Q: What does rSCAN give for hexagonal TiCu₂ [P6/mmm]?
A: The electronic density of states near the Fermi level (within about 0.2 eV) is 0.668 states/eV per atom and the Fermi velocity averaged over the Fermi surface is 4.279 10⁵ m/s.

Task: estimate the MS0 result for trigonal ScGaCu₂O₄ [P3̄m1] (1 + 1 superlattice).
Answer: enthalpy of formation -1.96 eV/atom

Q: What does r²SCAN+rVV10 give for monoclinic Sn₂PtS₃Se₃ [Cm] (+1% biaxial strain in the (001) plane)?
A: The cell length a is 19.31 Å, the lattice parameter b is 3.740 Å, the c-axis length is 5.828 Å, the density ρ is 6.043 g/cm³, the nearest-neighbor distance averaged over all atoms is 2.529 Å and the shortest bond length from Sn to its first coordination sphere is 2.579 Å.

Task: estimate the HISS result for triclinic NiWO₄ [P1̄] (remark: not the ground state).
Answer: highest spin magnetic moment among all atomic sites 1.782 Bohr magnetons
Experiment gives NiWO4 (P2/c) an ordered moment of 2.25 μB (single crystal, for Ni, single-crystal neutron diffraction).

Task: estimate the PET-OMat-S (machine-learned potential) result for orthorhombic HfTi₂Fe₆Sn₃ [Immm].
Answer: isotropic aggregate V_S 3.313 km/s and Debye temperature Θ_D from the average sound velocity 452.8 K

Q: What does DFT (PBEsol) give for tetragonal LaRu₂SiAs [I4mm] (at 4 GPa)?
A: The volume is 17.2 A^3/atom.

Task: estimate the r2SCAN meta-GGA result for rhombohedral BaB₂HfO₆ [R3̄] (+1% uniaxial strain along [11-20]).
Answer: lowest ω_opt(Γ) (< 0 if imaginary) 76.19 1/cm

Task: estimate the AM05 result for cubic Nb₆PtAl [Pm3̄].
Answer: enthalpy of formation -0.31 eV/atom